First-principles data

[PBE] B1 RbF: Poisson's ratio (Voigt–Reuss–Hill average) = 0.275, longitudinal sound velocity v_l (polycrystalline) = 3.419 km s⁻¹, transverse wave speed c_T in a polycrystalline solid = 1.905 km s⁻¹, Debye temperature Θ_D from the average sound velocity = 219.9 K; vs experiment: Poisson's ratio 0.276 (298.15 K), longitudinal speed of sound 3.42 km/s (rock salt, polycrystal), transverse speed of sound 1.82 km/s (rock salt, polycrystal), Debye temperature 228 K
[PBE] hawleyite (CdS): Poisson's ratio (Voigt–Reuss–Hill average) = 0.354, longitudinal sound velocity v_l (polycrystalline) = 4.085 km s⁻¹, transverse wave speed c_T in a polycrystalline solid = 1.944 km s⁻¹, Debye temperature Θ_D from the average sound velocity = 219.4 K; vs experiment: CdS (P63mc): Poisson's ratio 0.38, longitudinal speed of sound 4.47 km/s, transverse speed of sound 1.76 km/s; CdS (hexagonal, P63mc): Debye temperature 215 K
[r2SCAN] Sc3PbC (space group Pm-3m): Poisson's ratio (Voigt–Reuss–Hill average) = 0.184, longitudinal sound velocity v_l (polycrystalline) = 5.846 km s⁻¹, transverse wave speed c_T in a polycrystalline solid = 3.638 km s⁻¹, Debye temperature Θ_D from the average sound velocity = 448.3 K
[r2SCAN] alpha-Sn (space group Fd3̄m, no. 227): Poisson's ratio (Voigt–Reuss–Hill average) = 0.252, empirically estimated Vickers hardness = 3.825 GPa, longitudinal sound velocity v_l (polycrystalline) = 3.704 km s⁻¹, transverse wave speed c_T in a polycrystalline solid = 2.132 km s⁻¹, Debye temperature Θ_D from the average sound velocity = 214.7 K; vs experiment: Debye temperature 210 K (gray, calorimetric, low-temperature limit); Sn (I41/amd): Vickers hardness 5 kgf/mm², longitudinal speed of sound 3300 m/s (293 K), transverse speed of sound 1670 m/s (298 K, rolled); Sn (tetragonal, I41/amd): Poisson's ratio 0.33 (298 K)
[PBE] rock salt GeTe: Poisson's ratio (Voigt–Reuss–Hill average) = 0.167, longitudinal sound velocity v_l (polycrystalline) = 4.140 km s⁻¹, transverse wave speed c_T in a polycrystalline solid = 2.617 km s⁻¹, Debye temperature Θ_D from the average sound velocity = 283.5 K; vs experiment: GeTe (R3m): Poisson's ratio 0.27 (resonant ultrasound spectroscopy at room temperature), longitudinal speed of sound 3437 m/s, transverse speed of sound 1.8 km/s (polycrystal, resonant ultrasound spectroscopy); GeTe (trigonal, distorted NaCl, R3m): Debye temperature 205 K (calorimetric, 3-D Debye fit to heat capacity, 50 K to room temperature)
[PBE] CdSc2O4 (space group Fd-3m): Poisson's ratio (Voigt–Reuss–Hill average) = 0.323, longitudinal sound velocity v_l (polycrystalline) = 6.752 km s⁻¹, transverse wave speed c_T in a polycrystalline solid = 3.451 km s⁻¹, Debye temperature Θ_D from the average sound velocity = 484.5 K
[PBEsol] cubic perovskite SrNbO3 (space group Pm-3m), on the lattice of BaNbO3: Poisson's ratio (Voigt–Reuss–Hill average) = 0.284, longitudinal sound velocity v_l (polycrystalline) = 6.780 km s⁻¹, transverse wave speed c_T in a polycrystalline solid = 3.721 km s⁻¹, Debye temperature Θ_D from the average sound velocity = 518.5 K
[PBEsol] tausonite (SrTiO₃): Poisson's ratio (Voigt–Reuss–Hill average) = 0.238, longitudinal sound velocity v_l (polycrystalline) = 8.141 km s⁻¹, transverse wave speed c_T in a polycrystalline solid = 4.773 km s⁻¹, Debye temperature Θ_D from the average sound velocity = 691.4 K; vs experiment: Poisson's ratio 0.23, longitudinal speed of sound 8.03 km/s (perovskite structure, polycrystal), transverse speed of sound 4.778 km/s (perovskite, cubic, 298 K, Hill average of single-crystal constants, ultrasonic pulse), Debye temperature 433 K (oxygen-deficient, n-type)
[PBEsol] rock-salt RbH (space group Fm-3m): Poisson's ratio (Voigt–Reuss–Hill average) = 0.206, longitudinal sound velocity v_l (polycrystalline) = 2.993 km s⁻¹, transverse wave speed c_T in a polycrystalline solid = 1.821 km s⁻¹, Debye temperature Θ_D from the average sound velocity = 202.1 K
[r2SCAN] FeSi-type RuSi (space group P2₁3, no. 198): Poisson's ratio (Voigt–Reuss–Hill average) = 0.284, longitudinal sound velocity v_l (polycrystalline) = 6.745 km s⁻¹, transverse wave speed c_T in a polycrystalline solid = 3.703 km s⁻¹, Debye temperature Θ_D from the average sound velocity = 521.7 K
[PBE] zinc blende MgS: Poisson's ratio (Voigt–Reuss–Hill average) = 0.341, longitudinal sound velocity v_l (polycrystalline) = 6.363 km s⁻¹, transverse wave speed c_T in a polycrystalline solid = 3.125 km s⁻¹, Debye temperature Θ_D from the average sound velocity = 366.8 K
[PBEsol] GaAs (space group P63mc), on the lattice of InAs (remark: doubtful): Poisson's ratio (Voigt–Reuss–Hill average) = 0.043; vs experiment: unstrained GaAs (F-43m): Poisson's ratio 0.24
[LDA] PbF2 (space group Fm-3m): Poisson's ratio (Voigt–Reuss–Hill average) = 0.368, longitudinal sound velocity v_l (polycrystalline) = 3.830 km s⁻¹, transverse wave speed c_T in a polycrystalline solid = 1.747 km s⁻¹, Debye temperature Θ_D from the average sound velocity = 231.0 K; vs experiment: Poisson's ratio 0.334 (fluorite, single crystal, 298 K, Hill average of single-crystal constants, resonance), longitudinal speed of sound 3.43 km/s (fluorite, polycrystal), transverse speed of sound 1.7 km/s (fluorite, single crystal, 298 K, Hill average of single-crystal constants, resonance), Debye temperature 221.2 K (fluorite, 300 K, from elastic constants, from room-temperature elastic constants, Hill average, ultrasonic pulse)
[PBEsol+D3] cubic CsGeBr₃ (space group Pm3̄m, no. 221): Poisson's ratio (Voigt–Reuss–Hill average) = 0.260, longitudinal sound velocity v_l (polycrystalline) = 3.424 km s⁻¹, transverse wave speed c_T in a polycrystalline solid = 1.949 km s⁻¹, Debye temperature Θ_D from the average sound velocity = 202.7 K
[PBEsol] L12 PtCu₃: Poisson's ratio (Voigt–Reuss–Hill average) = 0.357, longitudinal sound velocity v_l (polycrystalline) = 4.645 km s⁻¹, transverse wave speed c_T in a polycrystalline solid = 2.189 km s⁻¹, Debye temperature Θ_D from the average sound velocity = 317.3 K
[r2SCAN] cubic Cu₂O (space group Pn3̄m, no. 224): Poisson's ratio (Voigt–Reuss–Hill average) = 0.467, longitudinal sound velocity v_l (polycrystalline) = 4.790 km s⁻¹, transverse wave speed c_T in a polycrystalline solid = 1.185 km s⁻¹, Debye temperature Θ_D from the average sound velocity = 172.0 K; vs experiment: Poisson's ratio 0.453 (Cu2O type, 293 K, Hill average from single-crystal elastic constants, ultrasonic pulse), longitudinal speed of sound 4.5 km/s (single crystal), Debye temperature 187.8 K (cubic, single crystal, 293 K, from elastic constants, from Hill average of single-crystal elastic constants, ultrasonic pulse)